Computed values

CrN in P6_3/mmc by r2SCAN + spin-orbit coupling → anisotropy constant K -0.78 MJ/m³, MAE -0.086 meV per magnetic atom
FeRh2Zn in P4/mmm by r2SCAN → Fe 3d projected DOS at the Fermi level (states/eV per Fe atom) 0.10, Rh 4d projected DOS at the Fermi level (states/eV per Rh atom) 0.25, Zn 3d projected DOS at the Fermi level (states/eV per Zn atom) 0.011
RbWSbO6 in Ima2 by HSE06 → computed direct band gap 4.64 eV, bandgap calculated with spin–orbit coupling (SOC) 4.40 eV, computed lowest direct energy gap with spin–orbit effects 4.52 eV
Y4RhIn in C2/c by r2SCAN → volume 27.8 A^3/atom
YNpBr6 in C2 by r2SCAN+rVV10 → μ_0M_s 0.16 T
Sc3CoSb2 in Pnma by r2SCAN → maximum spin moment within an atomic sphere 0.72 Bohr magnetons, average spin splitting within 1 eV below the valence band maximum 0.017 eV, average spin splitting in the lowest 1 eV of unoccupied states 0.021 eV, largest transport spin polarization 7 %, energy change from the most favourable altermagnetic order to the most favourable competing order 1.5 meV per magnetic atom
Ca3Zn4Ge2 in C2/m by r2SCAN → C44 49.5 GPa, C55 31.1 GPa, C66 48.8 GPa, C15 -24.0 GPa, C25 2.3 GPa, C35 -19.6 GPa
K2U3O8(IO3)4 in P-1 by r2SCAN → average QTAIM charge of K 0.90 e, average QTAIM charge of U 3.06 e, average QTAIM charge of I 2.73 e, average QTAIM charge of O -1.09 e
TiRuPtAl in I-4m2 by r2SCAN → DOS at the Fermi level (SOC included) 0.25 per eV per atom, cohesive energy per atom with spin-orbit coupling (SOC) 5.84 eV/atom
Ba6InN in C2/m by r2SCAN+rVV10 → number of 5p electrons per barium atom in filled states 6.0, centre of gravity of the occupied Ba 5p states with respect to the Fermi energy -14.34 eV, number of 5s electrons per indium atom in filled states 1.7, centre of gravity of the occupied In 5s states with respect to the Fermi energy -4.81 eV, number of 5p electrons per indium atom in filled states 3.2, centre of gravity of the occupied In 5p states with respect to the Fermi energy -0.75 eV
C14H10ClN3S in P-1 by r2SCAN+rVV10 → K0 9 GPa
ordered Ga0.25Al0.75N in Pm by r2SCAN → number of 4s electrons per gallium atom in filled states 0.7, normalized first moment of the occupied Ga 4s projected density of states about the VBM -6.90 eV, number of 4p electrons per gallium atom in filled states 0.9, normalized first moment of the occupied Ga 4p projected density of states about the VBM -2.86 eV, number of 3p electrons per aluminum atom in filled states 0.8, normalized first moment of the occupied Al 3p projected density of states about the VBM -3.02 eV
ordered CsBr0.25Cl0.75 in Pm-3m by r2SCAN+rVV10 → B/G ratio 2.55, longitudinal sound velocity vL 2.61 km/s, transverse elastic wave velocity vt 1.32 km/s, average acoustic velocity 1.48 km/s, T_Debye 126 K, minimum lattice contribution to the thermal conductivity 0.24 W/(m·K)
SrPt2O4 in I41/a by r2SCAN → unscreened plasma frequency 2.22 eV, rms Fermi velocity ⟨v_F²⟩^(1/2) 2.29 ×10⁵ m/s, figure of merit ρ0λ 25.1 ×10⁻¹⁶ Ω m², minimum unscreened plasma frequency 1.94 eV, plasma frequency along the direction where it is highest 2.34 eV, resistivity–mean free path product along the best axis 24.5 ×10⁻¹⁶ Ω m²
AgNiGaF6 in P-31c by r2SCAN+U → magnetization M 0.22 μB per atom
L21 Ni2VGa by r2SCAN → reflection dip wavelength λ_dip 710 nm, reflectance at the local minimum of the reflection spectrum 43 %
Sr7Zr(BO3)6 in R-3 by r2SCAN → hole effective mass in the ab plane 12 m₀, effective mass of holes in the c direction 5.8 m₀
Ag3PuBr7 in Cm by r2SCAN+rVV10 shifted to the HSE06 gap → computed absorption edge offset above Eg 0.02 eV, photon energy at which the direct absorption coefficient reaches 10 μm⁻¹ 1.19 eV, α_dir(589 nm) 5.7 per μm, ideal solar conversion efficiency of a 0.5 micron thick PV cell without phonon-assisted absorption 32.3 %
Co4GaS8 in F-43m by r2SCAN → shortest Co–S bond length 2.21 Å, shortest Ga–S bond length 2.28 Å
ordered ScGe0.5Si0.5 in P2_1/m by r2SCAN → K0 102 GPa
MgCoAs in Pnma by r2SCAN → average QTAIM charge of Mg 1.64 e, average QTAIM charge of Co -0.29 e, average QTAIM charge of As -1.35 e
C9H24Cl2N2O in P-1 by r2SCAN+rVV10 → ΔHf -0.34 eV/atom
YF3 in P6_3cm by r2SCAN shifted to the HSE06 gap → long-wavelength refractive index 1.59, electronic contribution to the dielectric constant 2.52, n(589 nm) 1.60, optical anisotropy Δn in the long-wavelength limit 0.007, birefringence at a wavelength of 589 nm 0.008, νd 99; vs measured: YF3 (Pnma): refractive index 1.46 (at 2500 nm), electronic permittivity 2.453 (along c, 295 K, polarized infrared reflectance)
Cu2GeTe3 in Imm2 by r2SCAN+rVV10 → electric field gradient Vzz at Cu 1.26 ×10²¹ V/m², asymmetry parameter of the electric field gradient at Cu 0.36, magnitude of e²qQ/h at the Cu site 6.72 MHz, highest-frequency Cu NQR line 3.43 MHz, electric field gradient Vzz at Ge -5.04 ×10²¹ V/m², asymmetry parameter of the electric field gradient at Ge 0.94
SrNiScSe3 in Cmcm by r2SCAN → maximum spin moment within an atomic sphere 0.83 Bohr magnetons
TaNiPd6 in I4/mmm by r2SCAN → number of 5d electrons per tantalum atom in filled states 3.7, centre of gravity of the occupied Ta 5d states with respect to the Fermi energy -3.72 eV, number of 3d electrons per nickel atom in filled states 8.9, centre of gravity of the occupied Ni 3d states with respect to the Fermi energy -1.66 eV, number of 4d electrons per palladium atom in filled states 9.3, centre of gravity of the occupied Pd 4d states with respect to the Fermi energy -3.07 eV
BaNb(PO4)2 in C2/m by r2SCAN → electric field gradient Vzz at Ba -10.7 ×10²¹ V/m², asymmetry parameter of the electric field gradient at Ba 0.08, magnitude of e²qQ/h at the Ba site 60.9 MHz, highest-frequency Ba NQR line 30.5 MHz, electric field gradient Vzz at Nb -9.08 ×10²¹ V/m², asymmetry parameter of the electric field gradient at Nb 0.66
Nb2Te3 in P21/m by r2SCAN → mean ε2 over 800–2500 nm (interband only, no Drude term) 18
Na2LiIrO4 in P2/m by r2SCAN → effective electron mass in the b direction 4.7 m₀, electron effective mass me* at 7° to [101] 11 m₀, electron effective mass me* at 3° to [10−1] 30 m₀
Hf3NiRh2Ga3 in P-62m by r2SCAN → DOS at the Fermi level (SOC included) 0.39 per eV per atom
CaBe2Ge2-type PrNi2As2 by r2SCAN → shortest Ni–As bond length 2.37 Å, shortest Pr–Ni bond length 3.14 Å
Cs2Ag2ZrSe4 in C222 by r2SCAN+rVV10 → effective mass of electrons 0.63 m₀